1. GaB3Sb4 (space group P-43m): PW91 computed Eg 0.00 eV
2. hexagonal Mn3Ir (space group P63/mmc): DFT (PBEsol) D(E) averaged from about 0.2 eV below to about 0.2 eV above EF 1.055 states/eV per atom
3. hexagonal NbSSe (space group P-6m2), Bi replacing Nb (BiNb) (next to 6 S), 1 in 8: PBE+D3(BJ) D(E) averaged from about 0.4 eV below to about 0.4 eV above EF 0.564 states/eV per atom
4. monoclinic Ge2SiC3 (space group Cm), neutral H interstitial (H_i), 36-atom cell: DFT (r2SCAN) displacement d_max of the most displaced host atom 0.098 Å
5. CdCl2 (space group R-3m), neutral Cl interstitial, 48-atom cell: PBE+D3(BJ) computed largest energy gap near the Fermi level 1.560 eV, computed HOMO-LUMO gap 0.638 eV; vs observed: undoped CdCl2 (R-3m): band gap = 6.4 eV (single crystal, near-normal-incidence reflectance)
6. TaNbAsP (space group Imm2): DFT (PBE) D(E) averaged from about 0.2 eV below to about 0.2 eV above EF 0.155 states/eV per atom, average electron speed at the Fermi level 3.266 10⁵ m/s, arithmetic mean of the Voigt and Reuss shear moduli 104.1 GPa, modulus of elasticity (Hill average) 262.4 GPa
7. monoclinic ordered YTa0.5Nb0.5O4 (space group C2), Ca replacing Y (CaY) (site 1 of 2), 1 in 4: DFT (PBEsol) (remark: doubtful: the moment doesn't fit the electron count, so bands are partly filled on this k-mesh) net magnetic moment of the simulation cell (spin only) 0.823 μB, maximum spin magnetic moment on a single atom 0.075 μB
8. K5RbS6 (space group Amm2), neutral S vacancy (site 1 of 2), 36-atom cell, from the pure elements: PBE+D3 (remark: doubtful: it includes the strain energy of another functional's geometry) E_f 1.25 eV